When Hf substituting for Al (site 2 of 2) in SrAl4O7 (space group C2/c) (1 in 8) is calculated with DFT (PBEsol), the net μ_spin per cell is 0.944 μ_B and the largest local magnetic moment (spin contribution) is 0.092 μ_B.

We ran r2SCAN meta-GGA on Cs2SnBr3ClI2 (space group Fmm2) and found that its energy of mixing ΔE_mix (reference states: Cs₂SnBr₄I₂ and Cs₂SnCl₄I₂, both in space group I4/mmm) is 1.771 meV atom⁻¹.

We ran DFT (PBEsol) on Bi_Zr in CHf₃N₄Zr₂ (space group I4/mmm) (1 in every 10 substituted) (remark: doubtful) and found that its average DOS within approximately ±0.4 eV of the Fermi level is 0.260 states/eV per atom.

When neutral V_Rb in Po₂Rb₂Zn (space group Ibam) (relative to the pure elements, supercell of 30 atoms) is calculated with DFT (PBEsol), the ΔE_f is 2.6 eV.

When B substituting for C in Nb4AlSnC2 (space group P-6m2) (1 in 8) is calculated with DFT (PBEsol), the average DOS within approximately ±0.4 eV of the Fermi level is 0.447 states/eV per atom.

We ran r2SCAN+D3(BJ) on Te_S in GeS₂ (space group P4₂/nmc) (1 in every 16 substituted) and found that its substitution energy E_sub is 1.0 eV.

We ran PBEsol+DMFT on a (11-20)-oriented Ag₂CoCu surface (space group R3m) (5.4 Å slab) and found that its largest long-lived d-shell local moment in the paramagnetic state is 1.611 μ_B, its largest unscreened (instantaneous) d-shell local moment is 1.853 μ_B and its m*/m_band is 5.262.

We ran HSE06 hybrid DFT on Sb substituting for In in delafossite AgInO2 (space group R-3m) (7.69% Sb) and found that its calculated maximum bandgap in the neighbourhood of the Fermi energy is 1.022 eV. In experiments on undoped AgInO2 (3-layer polytype, R-3m), the band gap is 2.05 eV (powder, diffuse reflectance).

When Bi_Nb in NbS (space group P-3m1) (1 in every 18 substituted) is calculated with DFT (PBEsol), the substitution energy E_sub is 4.5 eV.

When a (11-20)-oriented CoNi surface (space group P-6m2) (3.7 Å slab) is calculated with PBEsol+SOC, the surface energy γ is 2.9 J m-2.

When a (110) slab of Ti₃W₂Zn (~9 Å thick, outermost Ti replaced by Hf) is calculated with HSEsol, the work function Φ is 4.6 eV.

We ran r2SCAN+SOC on Zr_La in CoLaSrY₂ (space group P2/m) (1 in every 6 substituted) and found that its average DOS within approximately ±0.4 eV of the Fermi level is 1.081 states/eV per atom.